First-principles data

Compound & Space group & System & Theory & Result & observed \\
\hline
K2PdS2 & Immm & - & DD-r2SCANH with spin-orbit coupling & excess of the smallest direct bandgap over the fundamental bandgap at the DD-r2SCANH level 0.60 eV & - \\
LaAg$_2$Si$_2$ & I4/mmm, tetragonal & gap: HSE06 & r2SCAN, with independent particles & thickness giving an optical density (OD) of 3 at a wavelength of 193 nm 50 nm; optical constant n of the film at a wavelength of 193 nm 1.51; k$_{film}$(193 nm) 2.15 & - \\
hexagonal close-packed Zr & - & - & r2SCAN & cell volume per atom 23.5 A^3/atom & volume = 23.28 Å³/atom (diffraction) \\
Zr$_3$Ge & P4$_2$/n, tetragonal & - & r2SCAN, from the optical spectrum & Drude plasma frequency 1.53 eV & - \\
Ca$_3$Zn$_2$Ge$_3$ & Cmcm, orthorhombic & - & Meep, on r2SCAN & wire-grid extinction ratio (ER) at λ = 193 nm 11.0 dB; wire grid polarizer transmission (193 nm) 25 % & - \\
Pb$_2$P$_3$O$_{10}$ & Cm, monoclinic & - & r2SCAN & total magnetic moment per atom 0.00 μB per atom & - \\
BiMoO$_4$ & Pna2$_1$, orthorhombic & - & HSE06 & calculated energy band gap 1.25 eV & - \\
AuGeTe & Pmn2$_1$, orthorhombic & - & optB86b-vdW & formation energy from the elements -0.03 eV atom⁻¹ & - \\